1. orthorhombic Fe₃O₄ (Cmmm): DFT-r2SCAN largest atomic moment 3.68 μB, magnetisation 0.00 T, lead of parallel spins over the best other order -221 meV per magnetic atom; vs experiment: Fe3O4 (Fd-3m): ordered moment = 3.7 μB (powder, for Fe, 298 K, B (octahedral) site, room temperature uncertain); Fe3O4 (magnetite, Fd-3m): saturation magnetisation = 0.603 T (298 K)
2. tetragonal FeTi₂O₆ (P-42₁m): r2SCAN+U (remark: the magnetic order is undecided) largest atomic moment 3.39 μB, magnetisation 0.50 T, lead of parallel spins over the best other order 0.0 meV per magnetic atom
3. orthorhombic IrVO₄ (Pmmm): DFT-r2SCAN largest atomic moment 0.89 μB, magnetisation 0.00 T, size of the spin polarisation at Fermi level 0.0 %, lead of parallel spins over the best other order -2 meV per magnetic atom
4. rhombohedral LiFeH₂ (R-3m): DFT-r2SCAN largest atomic moment 2.24 μB, magnetisation 0.00 T, size of the spin polarisation at Fermi level 0.0 %, lead of parallel spins over the best other order -162.7 meV per magnetic atom
5. monoclinic CrV₂O₇ (C2): DFT-r2SCAN largest atomic moment 1.62 μB, magnetisation 0.18 T, size of the spin polarisation at Fermi level 100 %, lead of parallel spins over the best other order 10 meV per magnetic atom
6. monoclinic AgWF₈ (P2₁): r2SCAN+U largest atomic moment 0.40 μB, magnetisation 0.00 T, lead of parallel spins over the best other order -49 meV per magnetic atom
7. orthorhombic UAs₂ (Cmmm): DFT-HSE06 largest atomic moment 2.05 μB, magnetisation 0.31 T, lead of parallel spins over the best other order 29 meV per magnetic atom; vs experiment: UAs2 (P4/nmm): ordered moment = 1.61 μB (for U)
8. triclinic LaYNiMnO₆ (P-1): DFT-r2SCAN largest atomic moment 2.62 μB, magnetisation 0.52 T, lead of parallel spins over the best other order 16 meV per magnetic atom
9. orthorhombic BiCoO₃ (Pcca): DFT-r2SCAN largest atomic moment 2.66 μB, magnetisation 0.00 T, lead of parallel spins over the best other order -175 meV per magnetic atom; vs experiment: BiCoO3 (tetragonal, P4mm): ordered moment = 2.93 μB (for Co, 300 K)
10. orthorhombic Li₃Mg₂Cr₃O₈ (F222): DFT-PBEsol largest atomic moment 2.26 μB, magnetisation 0.00 T, lead of parallel spins over the best other order -90 meV per magnetic atom
11. CoF3 (Imma): r2SCAN+U largest atomic moment 3.13 μB, magnetisation 0.00 T, lead of parallel spins over the best other order -150 meV per magnetic atom; vs experiment: CoF3 (R-3c): ordered moment = 4.4 μB (for Co, 4.2 K)
12. rhombohedral Sr₂CoSnO₆ (R-3): r2SCAN+rVV10 largest atomic moment 0.86 μB, magnetisation 0.00 T, lead of parallel spins over the best other order -4.4 meV per magnetic atom
13. tetragonal GdMg₄Cu₂Au₂ (I4/mmm): DFT-r2SCAN largest atomic moment 7.21 μB, magnetisation 0.00 T, size of the spin polarisation at Fermi level 0.0 %, lead of parallel spins over the best other order -7 meV per magnetic atom
14. rhombohedral YCd(CO₃)₂ (R-3): DFT-r2SCAN (remark: the magnetic order is undecided) largest atomic moment 0.18 μB, magnetisation 0.05 T, size of the spin polarisation at Fermi level 55 %, lead of parallel spins over the best other order 0.2 meV per magnetic atom
15. rhombohedral BiFeO3 (R3c): DFT-r2SCAN largest atomic moment 3.75 μB, magnetisation 0.00 T, lead of parallel spins over the best other order -280 meV per magnetic atom; vs experiment: ordered moment = 3.7 μB (perovskite, for Fe, neutron diffraction); BiFeO3 (R3c): saturation magnetisation = 0.03213 T (298 K, weak ferromagnetism of thin film, fields up to 10 kOe, VSM)
16. tetragonal SrFe₂P₂ (I4/mmm): r2SCAN+rVV10 largest atomic moment 2.37 μB, magnetisation 0.00 T, size of the spin polarisation at Fermi level 0.0 %, lead of parallel spins over the best other order -147 meV per magnetic atom
17. orthorhombic Cs₃Mn₂Fe₄As₆ (Fmmm): DFT-r2SCAN largest atomic moment 3.89 μB, magnetisation 0.00 T, size of the spin polarisation at Fermi level 0.0 %, lead of parallel spins over the best other order -341 meV per magnetic atom
18. La2Fe2Si2N (C2/m): DFT-r2SCAN largest atomic moment 2.04 μB, magnetisation 0.00 T, size of the spin polarisation at Fermi level 0.0 %, lead of parallel spins over the best other order -199 meV per magnetic atom
19. rhombohedral Fe₃MoO₆ (R3): r2SCAN+U largest atomic moment 3.91 μB, magnetisation 0.22 T
20. CeCr2Si2C (P4/mmm): DFT-r2SCAN largest atomic moment 1.48 μB, magnetisation 0.50 T, size of the spin polarisation at Fermi level 9 %, lead of parallel spins over the best other order 5 meV per magnetic atom
21. tetragonal Ti₂FeGa₈ (P4/mmm): DFT-r2SCAN largest atomic moment 1.68 μB, magnetisation 0.00 T, size of the spin polarisation at Fermi level 0.0 %, lead of parallel spins over the best other order -114 meV per magnetic atom
22. cubic MnIrP (F-43m): DFT-r2SCAN largest atomic moment 3.17 μB, magnetisation 0.00 T, size of the spin polarisation at Fermi level 0.0 %, lead of parallel spins over the best other order -19 meV per magnetic atom
23. monoclinic Li₃MnF₆ (C2/m): r2SCAN+U (remark: the magnetic order is undecided) largest atomic moment 4.17 μB, magnetisation 0.00 T, lead of parallel spins over the best other order 0.0 meV per magnetic atom
24. tetragonal Na₂VP₂ (P-4m2): DFT-r2SCAN largest atomic moment 1.30 μB, magnetisation 0.11 T, size of the spin polarisation at Fermi level 100 %, lead of parallel spins over the best other order 6 meV per magnetic atom